[DFT-r2SCAN] Hf4NiAl [I422]: volume = 18.9 Å³ per atom
[DFT-PBEsol] tetragonal Al₂Ni₄TiSc [P4/mmm]: elastic constant C33 = 217.4 GPa, elastic constant C44 = 89.10 GPa, Poisson's ratio (Hill average) = 0.310, longitudinal speed of sound in a polycrystal = 6.414 km/s, transverse speed of sound in a polycrystal = 3.368 km/s, elastic Debye temperature = 478.4 K
[DFT-HSE06] CsRbTl2Hg2S4 [P2]: formation energy = -0.62 eV per atom
[DFT-r2SCAN] trigonal Cu₃CsSSe [P3m1]: formation energy = -0.58 eV per atom
[PET-OMAD-S+D3(BJ) (machine-learned potential)] orthorhombic AlGa₃PAs₃ [Amm2], +0.75% equibiaxial strain in (001) (remark: without LO-TO splitting): highest zone-center phonon frequency = 376 cm⁻¹
[DFT-r2SCAN] hexagonal CuCeGe [P6₃/mmc]: net magnetic moment = 0.34 μB per atom [experiment: saturation moment per atom 0.4 μB (powder, 4.2 K, magnetization to 35 T extrapolated to zero field)]
[DFT (LDA)] tetragonal ordered W₀.₅Mo₀.₅Pt [P4/mmm]: volume = 14.8 Å³ per atom
[DFT-r2SCAN] orthorhombic Zn₂LiNaK₂Te₄ [C222]: density = 4.132 g/cm³, mean distance to the nearest neighbour = 2.942 Å, lattice constant a = 6.339 Å, lattice constant b = 15.00 Å, lattice constant c = 6.334 Å, mean distance from Li to its 4 nearest neighbours = 2.700 Å
[DFT-HSE06] orthorhombic AlIn₃As₃Sb [Pmm2], under an applied pressure of 1 GPa (remark: without LO-TO splitting): highest zone-center phonon frequency = 346 cm⁻¹
[WC] Au [Fm-3m]: density of states within about 0.2 eV of the Fermi level = 0.278 states/eV per atom, mean Fermi velocity = 13.76 10⁵ m/s, Drude plasma energy (mean over directions) = 9.011 eV, resistivity times mean free path, ρλ (mean over directions) = 8.440 10⁻¹⁶ Ω m² [experiment: plasma energy 9 eV (Drude, interband term separate)]
[DFT-r2SCAN] rhombohedral AlGa₂In₂N₅ [R3m]: theoretical band gap = 0.86 eV
[DFT-HSE06] rhombohedral ZnHg₃CdSe₅ [R3m]: theoretical band gap = 0.32 eV
[DFT (LDA)] tetragonal GaInCd₃MgCa₆ [I4mm]: volume = 25.8 Å³ per atom
[DFT-PBEsol] hexagonal Nb₂SiC [P6₃/mmc], using the Nb₂GaC cell parameters: theoretical band gap = 0.00 eV
[PET-OMat-S (machine-learned potential)] monoclinic Sn₂Cd₃ZnSr₂Si₂ [C2]: formation energy = -0.25 eV per atom
[DFT-r2SCAN] In2TeS [Pmn21] (remark: doubtful: it relaxed to a cell whose proportions differ from the given one's by over 8%): volume = 30.0 Å³ per atom